Calculated properties

With PW91, we obtain for cubic BiIn₃ [Fm3̄m] (on the lattice of Li3Bi) a calculated VBM–CBM gap of 0.00 eV.

Calculations on monoclinic CdZnSSe [Pm] with Stillinger-Weber (force field) yield an average volume per atom of 23.7 A^3/atom.

Calculations on monoclinic Zn₅CdO₆ [Cm] (+2.4% biaxial strain in the (100) plane) with DFT-PBE yield a hole effective mass mh* harmonically averaged over directions of 0.266 m0, an E_strained − E_unstrained of 7.261 meV/atom and an average in-plane stress (tensile positive) of 3.849 GPa.

With DFT-PBEsol, we obtain for ScAlN2 [R-3m] a bulk modulus B0 of 232 GPa.

Calculations on AgPd6AuSn4 [P-3m1] (at 6 GPa) with PET-MAD-S 1.6 (machine-learned potential) yield an average volume per atom of 16.6 A^3/atom.

Calculations on trigonal MoTaSe₂Te₂ [P3m1] with PBE+D3(BJ) yield a unit-cell parameter a of 3.458 angstrom, a c lattice constant of 13.20 angstrom, a ρ_calc of 8.384 g/cm³ and a mean distance to the closest neighbouring atom of 2.629 angstrom.

When unstrained TaSrNO2 (tetragonal perovskite, I4/mcm) is measured, the band gap is 2.1 eV (powder, diffuse reflectance). Calculations on tetragonal perovskite TaSrNO₂ (+1.5% biaxial strain in the (100) plane) with HSE06+D3(BJ) yield a calculated smallest direct gap of 2.078 eV.

In experiments on HfO2 (P21/c), the shear modulus is 109.2 GPa (powder, sonic resonance at room temperature). In experiments on HfO2 (phase not stated), the Young's modulus is 220 GPa. With DFT-PBE, we obtain for anatase hafnia a polycrystalline shear modulus in the Voigt-Reuss-Hill approximation of 50.60 GPa, a polycrystalline Young's modulus (Hill) of 138.8 GPa, an elastic tensor component C11 of 347.7 GPa, an elastic tensor component C12 of 95.41 GPa and an elastic tensor component C13 of 134.5 GPa.